First-principles data

compound	space group	case	experimental value	functional	remark	V/N [Å3/atom]
Au3Ca2Si	Pmm2	-	-	DFT-PBEsol	-	21.1
HgNaSbS4	I-4	-	-	DFT (LDA)	-	27.0
PtV2	Fmmm	-	-	HISS	-	13.6
La2TeSeCl2	Pmm2	-	-	r2SCAN+D3(BJ)	-	34.9
WAl2	Cmcm	-	-	LAK	-	15.3
BeS (beryllium sulphide)	P-3m1	-	-	SCAN+rVV10	-	15.7
CuSrH3	Cmc21	under 2.5 GPa	-	DFT-PBEsol	-	11.3
CuPt5	Amm2	-	-	PET-OMat-S (machine-learned potential)	-	15.2
Al2MgF8	C2/m	-	-	r2SCAN+D3(BJ)	doubtful	14.1
KLiS	P63/mmc	-	-	WC	-	22.4
SnAl2Se	I-42d	-	-	PET-MAD-S 1.6 (machine-learned potential)	-	26.7
SrGaB2O6	R-3	+0.5% biaxial strain in the (0001) plane	-	PET-OMat-S (machine-learned potential)	-	11.8
Fe2NiPb	F-43m	-	-	DFT-HSE06	-	14.6
Al2TiHf	P4/mmm	-	-	DFT (LDA)	-	16.6
TiVSi	P4/nmm	-	-	PET-OMat-S (machine-learned potential)	-	14.5
Bi3Y3La3Te2Se	Cm	under 2 GPa	-	PET-MAD-S 1.6 (machine-learned potential)	-	30.8
Ca2SrBaO2Te2	P3m1	+1.2% (0001) biaxial strain	-	DFT-PBEsol	-	28.8
AlS (aluminium monosulfide)	Fmm2	-	-	HSE06+D3	-	22.2
Cd3BaTe4	P4/mmm	-	-	DFT-r2SCAN	-	32.8
Sc4Ge2Br3Cl	Cm	-	-	rVV10	-	24.6
layered hexagonal MoMgN2	-	uniaxial strain ∥ [0001]: -2%	unstrained MoMgN2 (P63/mmc): volume = 9.68 Å³/atom (298 K, diffraction)	DFT-r2SCAN	-	9.5
Ga2In5Sb3As4	R3m	uniaxial strain ∥ [0001]: -2.4%	-	DFT-HSE06	-	29.2
SnGe7	R3	-	-	DFT-r2SCAN	-	22.4
Ag3CuTi2	P-6m2	-0.75% (11-20) biaxial strain	-	SevenNet-l3i5 (machine-learned potential)	-	16.2
VW3	P4/mmm	-	-	TM	-	15.2
IrNaSe2	P-3m1	-	-	DFT (LDA)	-	19.9
Cu2SnS3 (dicopper tin trisulfide)	Imm2	-1% (001) biaxial strain	unstrained Cu2SnS3 (Cc): volume = 20.06 Å³/atom (293 K, diffraction)	DFT-r2SCAN	-	19.8
WYN3	Pm	-	-	rev-vdW-DF2	-	15.1
Al2La6CO	Fm-3m	-	-	DFT-r2SCAN	-	26.9
GaIn2P3	I-4m2	under 1 GPa	-	DFT-r2SCAN	-	23.5
AuNa2KO2	Pnnm	-	volume = 18.71 Å³/atom (diffraction)	DFT (LDA)	-	16.8
SnNiCu2O4	P2/m	-	-	PET-OMat-S (machine-learned potential)	-	12.6